Calculated properties

rhombohedral BaTiO₃ in R3m, #160, +1.6% equibiaxial strain in (101̄0)
functional: hybrid DFT (HSE06)
calculated VBM–CBM gap: 4.05 eV
expt.: unstrained BaTiO3 (perovskite, P4mm): band gap = 3.22 eV

corundum-type In₂O₃, +3% equibiaxial strain in (0001)
functional: PBE0@PBE
calculated VBM–CBM gap: 2.98 eV
expt.: unstrained In2O3 (corundum type, R-3c): band gap = 3.0 eV (approximate)

LiHTe in Pmc2₁, #26
functional: HSE06@PBE
calculated VBM–CBM gap: 2.90 eV

C54 TiSi2 in Fddd
functional: optB86b-vdW
calculated VBM–CBM gap: 0.00 eV
expt.: band gap = 0 eV (a metal, no gap)

HfSn₃O₈ in P4̄2m, #111
functional: HSE06@PBE
calculated VBM–CBM gap: 3.39 eV

wurtzite BN, uniaxially strained by +1% along [11̄00]
functional: HSE06@PBE
calculated VBM–CBM gap: 6.54 eV
expt.: unstrained BN (phase not stated): band gap = 5.8 eV (298 K)

ordered Sn₀.₅Si₀.₅O₂ in Cmmm, #65, +6.75% [001]/[010] shear strain
functional: HSE06@PBE
calculated VBM–CBM gap: 4.13 eV

RuCo₃Si₄ in R3, #146, uniaxially strained by +1% along [11̄00]
functional: revPBE
calculated VBM–CBM gap: 0.00 eV

Sn2SSe3 in P2/m, +1.2% biaxial strain in the (001) plane
functional: HSE06@PBE
calculated VBM–CBM gap: 1.00 eV

SnSi2O6 in C222
functional: HSEsol
calculated VBM–CBM gap: 5.08 eV

ZrMoN₂ in R3̄m, #166, biaxially strained by +1.5% in the (0001) plane, cell otherwise fixed
functional: DFT-PBEsol
calculated VBM–CBM gap: 0.00 eV

Sn₂Sc₂Se₅ in Cm, #8
functional: DFT (r2SCAN)
calculated VBM–CBM gap: 0.73 eV

ZnTe in F-43m, at 4 GPa
functional: GW (G0W0 from PBE)
calculated VBM–CBM gap: 2.18 eV
expt.: ZnTe (F-43m) at ambient pressure: band gap = 2.26 eV (298 K)

SbAsTa₂O₈ in P1, #1
functional: GW (G0W0 from PBE)
calculated VBM–CBM gap: 3.78 eV

Ba2ZrPbO6 in P4/mmm
functional: DFT-PBEsol
calculated VBM–CBM gap: 0.56 eV

Ba₂HfPbO₆ in P4/mmm, #123
functional: HSE06@PBE
calculated VBM–CBM gap: 1.27 eV